With r2SCAN with independent particles and HSE06's gap, where absorption reaches 1 per μm, we obtain for rocksalt silver bromide (Fm-3m, cubic) (on the r2SCAN structure) (remark: by direct transitions alone, 1.74 eV above the indirect gap) a calculated E<sub>g</sub>^opt of 3.77 eV. As measured, it has a band gap of 2.5 eV (powder, UV-vis diffuse reflectance).